{"compound": "ordered Si0.5Sn0.5", "space_group": "#69", "method": "DFT (PBEsol)", "volume [Å³/atom]": 28.2}
{"compound": "Mn6AuGaC2", "space_group": "P4/mmm", "system": "+1% biaxial strain in the (100) plane", "method": "WC", "remark": "doubtful: it includes the strain energy of another functional's geometry", "energy relative to the unstrained cell [meV/atom]": 7.449}
{"compound": "ordered GeS0.5Se0.5", "space_group": "#31", "method": "DFT (r2SCAN)", "hole mass (harmonic mean over directions) [m_e]": 0.298}
{"compound": "ZrN", "space_group": "#187", "method": "DFT (PBE)", "volume [Å³/atom]": 12.4, "measured": "ZrN (Fm-3m): volume 11.99 Å³/atom (diffraction)"}
{"compound": "ordered GaAs0.5P0.5", "space_group": "#8", "system": "uniaxially strained by -1% along [001]", "method": "PET-OMat-S (machine-learned potential)", "energy relative to the unstrained cell [meV/atom]": 0.980, "uniaxial stress, positive in tension [GPa]": -1.433}
{"compound": "Sc2Mo4Al3C3", "space_group": "Cmcm", "system": "-0.8% biaxial strain in the (001) plane", "method": "SevenNet-0 (machine-learned potential)", "energy relative to the unstrained cell [meV/atom]": 1.150, "mean in-plane stress, positive in tension [GPa]": -1.599}
{"compound": "Rb4Br3Cl", "space_group": "Im-3m", "method": "DFT (PBEsol)", "bulk modulus [GPa]": 18}
{"compound": "KLuS2", "space_group": "R-3m", "system": "+1.5% biaxial strain in the (10-10) plane", "method": "DFT (r2SCAN)", "volume [Å³/atom]": 25.2, "measured": "unstrained KLuS2 (R-3m): volume 24.61 Å³/atom (301 K, diffraction)"}
{"compound": "Mg3CdZn2S6", "space_group": "#156", "method": "DFT (PBEsol)", "remark": "without LO-TO splitting", "top optical phonon [cm-1]": 403}
{"compound": "Ti2C", "space_group": "Fd-3m", "system": "-1.5% biaxial strain in the (001) plane", "method": "PET-OMat-S (machine-learned potential)", "energy relative to the unstrained cell [meV/atom]": 2.614, "mean in-plane stress, positive in tension [GPa]": -2.184}
{"compound": "ordered FeS0.5Se0.5", "space_group": "#187", "system": "at 6 GPa", "method": "r2SCAN+SOC", "volume [Å³/atom]": 12.8}
{"compound": "ordered AlAs0.5Sb0.5", "space_group": "#25", "method": "HSEsol", "computed band gap [eV]": 1.52}
{"compound": "Cu3Ag3Sn2", "space_group": "#25", "system": "biaxially strained by +2% in the (001) plane", "method": "DFT (PBEsol)", "remark": "doubtful", "energy relative to the unstrained cell [meV/atom]": 4.275}
{"compound": "HfPtSSe3", "system": "sheet", "method": "DFT (r2SCAN)", "remark": "doubtful", "ionization energy [eV]": 5.71}
{"compound": "ordered Ga0.75Al0.25N", "space_group": "#38", "system": "uniaxially strained by +2% along [010]", "method": "DFT (PBEsol)", "lowest optical phonon at the zone centre (negative if imaginary) [cm⁻¹]": 135.0, "mean electronic relative permittivity": 5.586, "long-wavelength refractive index (mean over directions)": 2.363}
{"compound": "Nb5MoC3P3", "space_group": "#156", "method": "PET-MAD-S 1.6 (machine-learned potential)", "remark": "without LO-TO splitting", "top optical phonon [cm-1]": 638}
{"compound": "GaAl3P2N6", "space_group": "#156", "method": "PET-MAD-S 1.6 (machine-learned potential)", "volume [Å³/atom]": 10.8}
{"compound": "GeSi3C3Sn", "space_group": "#156", "system": "uniaxial [1-100] strain of +1%, laterally clamped", "method": "DFT (PBEsol)", "mean distance to the nearest neighbour [Å]": 1.966, "shortest distance from Ge to its first shell of neighbours [Å]": 2.283, "longest distance from Ge to its first shell of neighbours [Å]": 2.289}
{"compound": "Nb4TiN5", "space_group": "#139", "method": "MACE-MPA-0 (machine-learned potential)", "remark": "without LO-TO splitting", "top optical phonon [cm-1]": 546}
{"compound": "TiSiO4", "space_group": "R-3m", "system": "at 4 GPa", "method": "DFT (PBE)", "volume [Å³/atom]": 19.9}
{"compound": "Sr2ZrSnO6", "space_group": "#38", "method": "DFT (PBE)", "density [g/cm³]": 5.612, "mean distance to the nearest neighbour [Å]": 2.219, "lattice constant a [Å]": 8.243, "lattice constant b [Å]": 5.876, "lattice constant c [Å]": 5.879, "mean distance from the Sn site to its 4 nearest neighbours [Å]": 2.056}
{"compound": "L12 Ag3Au", "method": "DFT (PBEsol)", "remark": "doubtful", "mean Fermi velocity [10⁵ m/s]": 10.72}
{"compound": "InGaAl4N6", "space_group": "#8", "method": "DFT (PBEsol)", "mean electron mass [m_e]": 0.24}
{"compound": "ordered MoSe0.5Te1.5", "space_group": "#187", "system": "biaxially strained by -3% in the (0001) plane", "method": "rev-vdW-DF2", "strain normal to the (0001) plane [%]": 1.557}